Simulation summary

According to WC, Co substituting for Au in LiAuO2 (C2/c) (25% Co) has a calculated widest gap near the Fermi level of 0.236 eV and a calculated gap between filled and empty levels of 0.236 eV. According to r²SCAN+rVV10, a neutral Si vacancy defect (next to 3 Co, 1 Ni and 6 Si) in TiCo2NiSi5 (Imm2, #44) (36-atom supercell, elemental reference states) (remark: doubtful: it includes the strain energy of another functional's geometry) has a formation energy of 2.55 eV. According to PET-OMat-S (machine-learned potential), Pt3Te2Se2S2 (P1, #1) has an elastic Debye temperature of 209.2 K. At the rVV10 level, Pt4O4Se3S (P3m1, #156) shows a calculated band gap of 0.17 eV. At the LDA level, the (11-20) facet of GaAl7 (R-3m, #166) (6.9 Å thick film) (remark: doubtful) shows a density of states at the Fermi level of 0.292 states/eV per atom. According to PET-OMat-S (machine-learned potential), the (11-20) facet of B2NP (R3m, #160) (7.2 Å thick film) has a surface energy of 0.49 J/m2. According to PET-OMat-S (machine-learned potential), a neutral Fe vacancy defect in BaFe2Al9 (P6/mmm, #191) (24-atom supercell, elemental reference states) has a formation energy of 1.43 eV. At the PBEsol level, MgZn4CdO6 (Cm, #8) shows a formation energy of -1.61 eV/atom. According to MACE-MPA-0 (machine-learned potential), a neutral P vacancy defect in TaNbAsP (Imm2, #44) (36-atom supercell, elemental reference states) has a formation energy of 3.84 eV. Experimentally, TiSi2 (Fddd) has a work function of 4.53 eV (photoemission in ultrahigh vacuum). According to WC, the (100) facet of C54-TiSi2 (7.1 Å thick film) has a work function of 3.94 eV. According to MACE-MPA-0+D3(BJ) (machine-learned potential), In5GaAl4P10 (Pm) has a bulk modulus of 83 GPa. According to PET-OMat-S (machine-learned potential), Be3ZnS2Se2 (R3m, #160) has an elastic constant C44 of 45.14 GPa, a Poisson's ratio (Hill average) of 0.232, a longitudinal speed of sound in a polycrystal of 6.081 km/s, a transverse speed of sound in a polycrystal of 3.594 km/s and an elastic Debye temperature of 458.0 K. According to WC, neutral antisite Y on the Al sublattice in cubic Laves phase YAl2 (24-atom supercell) has a density of states within about 0.4 eV of the Fermi level of 0.575 states/eV per atom. According to WC, N substituting for O in cubic SrZrO3 (Pm-3m) (16.7% N) has a calculated widest gap near the Fermi level of 1.971 eV and a calculated gap between filled and empty levels of 0.000 eV. At the LDA level, the (100) facet of ε-Ag3Sn (9.6 Å thick film) shows a surface energy of 0.87 J/m2. According to PBEsol, a neutral Si vacancy (site 1 of 6) in Ti3TaSi8 (Cm) (24-atom cell) has a density of states within about 0.4 eV of the Fermi level of 0.291 states/eV per atom. At the AM05 level, a neutral Ge vacancy (site 1 of 5) in Ge5SnN8 (Pm) (28-atom cell, from the pure elements) (remark: doubtful: it includes the strain energy of another functional's geometry) shows a formation energy of 8.40 eV. According to PBE+D3(BJ), Ga4SeS3 (P3m1, #156) has a lattice constant a of 3.634 Å and a lattice constant c of 15.54 Å. At the LDA level, the (11-20) facet of AlVC2 (R3m, #160) (8.1 Å thick film) shows an electron affinity of 4.18 eV. At the PET-OMAD-S (machine-learned potential) level, the (100) facet of AgCuIn4 (I422, #97) (13.7 Å thick film) shows a surface energy of 0.68 J/m2. According to PBEsol, the (11-20) surface of AgCrS2 (R3m) (3.5 Å film) has a work function of 4.84 eV. According to PBEsol, a (001) slab of FeS2 (ca. 8 Å thick, outermost sulfur exchanged for selenium) has a calculated smallest direct gap of 0.365 eV. According to PBE0@PBE, the (100) surface of tetragonal YOCl (P4/nmm) (9.8 Å film) has a calculated band gap of 6.47 eV. As measured, CaZn2Sb2 (P-3m1) has a volume of 25.50 Å³/atom (diffraction). According to LDA, CaZn2Sb2 (P-3m1) has a volume of 24.0 Å³/atom.